Calculations on NbSi$_5$C$_6$ [P3m1, No. 156] ((0001)-plane biaxial strain: -1.6%) with PBE yield a N(E) within ~0.4 eV of E$_F$ of 0.203 states/eV per atom. Calculations on Mn$_2$FeNi$_9$ [P4/mmm, No. 123] with PBE yield a N(E) within ~0.4 eV of E$_F$ of 0.863 states/eV per atom, a spin polarisation near the Fermi level of -20.98 % and a maximum site-projected spin moment of 3.267 μ_B. With LDA, we obtain for Mo2Pt4NiSi5 [Pm] (+1% uniaxial strain along [001]) a N(E) within ~0.4 eV of E$_F$ of 0.462 states/eV per atom. Calculations on iron orthogermanate [Fd-3m, No. 227] with optB88-vdW yield a N(E) within ~0.4 eV of E$_F$ of 0.473 states/eV per atom, a spin polarisation near the Fermi level of -98.74 % and a maximum site-projected spin moment of 3.552 μ_B. Experiment gives it an ordered moment of 3 μB (for Fe, give or take 0.1, in a non-coplanar order with six propagation vectors, by neutron diffraction, on a single crystal). With PBE, we obtain for Ti3TaNb4Ru8 [P4mm] (-0.5% biaxial strain in the (100) plane) a N(E) within ~0.4 eV of E$_F$ of 0.793 states/eV per atom and an average in-plane normal stress (+ tensile, − compressive) of -1.970 GPa. Calculations on Mg14ZrSn [Amm2] with MS2 yield a N(E) within ~0.4 eV of E$_F$ of 0.482 states/eV per atom. Calculations on HfTa3Nb2N6 [P3m1] with PBE yield a N(E) within ~0.4 eV of E$_F$ of 0.381 states/eV per atom. Calculations on Hf$_4$VTa$_5$Si$_6$ [P3, No. 143] with PBEsol yield a N(E) within ~0.4 eV of E$_F$ of 0.683 states/eV per atom. Calculations on Pt$_6$STe$_5$ [Cm, No. 8] (sheared by +1.8% between the [100] and [010] axes) with PBEsol yield a N(E) within ~0.4 eV of E$_F$ of 0.466 states/eV per atom, an energy difference ΔE with respect to the unstrained lattice of 0.697 meV/atom and a τ of 0.582 GPa. Calculations on TiNb$_7$N$_8$ [P2/m, No. 10] with PBEsol yield a N(E) within ~0.4 eV of E$_F$ of 0.425 states/eV per atom. Calculations on CuPb$_4$Se$_4$S$_4$ [R3m, No. 160] ((0001)-plane biaxial strain: -1.2%) with PBE yield a N(E) within ~0.4 eV of E$_F$ of 0.525 states/eV per atom, an energy difference ΔE with respect to the unstrained lattice of 1.736 meV/atom and an average in-plane normal stress (+ tensile, − compressive) of -0.767 GPa. Calculations on HfZrMo2Si2 [Pmc21] (+0.8% biaxial strain in the (001) plane) with r2SCAN yield a N(E) within ~0.4 eV of E$_F$ of 0.429 states/eV per atom, an energy difference ΔE with respect to the unstrained lattice of 2.107 meV/atom and an average in-plane normal stress (+ tensile, − compressive) of 2.619 GPa. Calculations on ZrPt$_3$Se$_8$ [P2/m, No. 10] (+1.6% (001) biaxial strain, out-of-plane dimension fixed) with LDA yield a N(E) within ~0.4 eV of E$_F$ of 0.283 states/eV per atom. With r2SCAN+D3(BJ), we obtain for LaTe2 [P4/nmm] a N(E) within ~0.4 eV of E$_F$ of 0.183 states/eV per atom. Calculations on Co3NiSi8 [Cmmm] (+2% uniaxial strain along [100]) with PBE yield a N(E) within ~0.4 eV of E$_F$ of 0.284 states/eV per atom, an energy difference ΔE with respect to the unstrained lattice of 2.953 meV/atom and a uniaxial stress (tension positive) of 4.054 GPa. Calculations on ZrNbRu2Si2 [Pm] (+2% biaxial strain in the (010) plane) with PBEsol yield a N(E) within ~0.4 eV of E$_F$ of 0.718 states/eV per atom and an average in-plane normal stress (+ tensile, − compressive) of 4.786 GPa. With LDA, we obtain for Ti$_4$GeSi$_7$ [C2, No. 5] (+3% [001] uniaxial strain) (remark: doubtful: the average over energy may be far from the value at the Fermi level itself, and can even change the other way) a N(E) within ~0.4 eV of E$_F$ of 0.364 states/eV per atom. With PBE, we obtain for Zr$_5$TiN$_6$ [P-3m1, No. 164] a N(E) within ~0.4 eV of E$_F$ of 0.345 states/eV per atom. With PBE, we obtain for SnReSe$_4$ [P-3m1, No. 164] a N(E) within ~0.4 eV of E$_F$ of 0.505 states/eV per atom. With r2SCAN, we obtain for V2WN3 [P-62c] (remark: doubtful) a N(E) within ~0.4 eV of E$_F$ of 0.363 states/eV per atom. Calculations on ZnMn2Se4 [Fd-3m] with PBE yield a N(E) within ~0.4 eV of E$_F$ of 0.527 states/eV per atom, a spin polarisation near the Fermi level of 27.33 % and a maximum site-projected spin moment of 3.612 μ_B. Calculations on ScFe$_6$Ge$_6$ [P6/mmm, No. 191] (spin-unpolarized) with r2SCAN (remark: doubtful) yield a N(E) within ~0.4 eV of E$_F$ of 1.269 states/eV per atom. Calculations on orthorhombic TiNiSi [Pnma] (-1% biaxial strain in the (001) plane) with PBE yield a N(E) within ~0.4 eV of E$_F$ of 0.547 states/eV per atom, an energy difference ΔE with respect to the unstrained lattice of 2.910 meV/atom and an average in-plane normal stress (+ tensile, − compressive) of -3.329 GPa. With LAK, we obtain for Al$_3$V$_3$As$_8$ [R3, No. 146] a N(E) within ~0.4 eV of E$_F$ of 0.260 states/eV per atom, a spin polarisation near the Fermi level of 89.69 % and a maximum site-projected spin moment of 2.366 μ_B. Calculations on MoSi7C8 [R3m] (-0.5% uniaxial strain along [0001]) with r2SCAN yield a N(E) within ~0.4 eV of E$_F$ of 0.113 states/eV per atom, an energy difference ΔE with respect to the unstrained lattice of 0.450 meV/atom and a uniaxial stress (tension positive) of -2.706 GPa. Calculations on dicobalt silicide [Fm-3m, No. 225] ((110)-layered antiferromagnetic order) with PBE (remark: doubtful) yield a N(E) within ~0.4 eV of E$_F$ of 1.288 states/eV per atom. Calculations on MgNi$_2$P [Pnma, No. 62] (+1% [001] uniaxial strain) with r2SCAN yield a N(E) within ~0.4 eV of E$_F$ of 0.360 states/eV per atom. Calculations on Fe3Co2Pt [P4/mmm] (-2.25% biaxial strain in the (001) plane) with PBEsol yield a N(E) within ~0.4 eV of E$_F$ of 1.095 states/eV per atom, a spin polarisation near the Fermi level of -40.84 %, a maximum site-projected spin moment of 2.668 μ_B and an average in-plane normal stress (+ tensile, − compressive) of -1.437 GPa. Calculations on HfNiSi$_2$ [Pmm2, No. 25] (at 20 gigapascals) with r2SCAN yield a N(E) within ~0.4 eV of E$_F$ of 0.354 states/eV per atom. Calculations on MgAl$_3$B$_8$ [C2/m, No. 12] with PBEsol (remark: doubtful) yield a N(E) within ~0.4 eV of E$_F$ of 0.109 states/eV per atom. Calculations on Si$_7$C$_3$Ge$_4$ [R3m, No. 160] ((0001)-plane biaxial strain: -3%) with GFN1-xTB (tight binding) yield a N(E) within ~0.4 eV of E$_F$ of 0.159 states/eV per atom. Calculations on W$_3$ReO$_{12}$ [Amm2, No. 38] with PBEsol yield a N(E) within ~0.4 eV of E$_F$ of 0.137 states/eV per atom.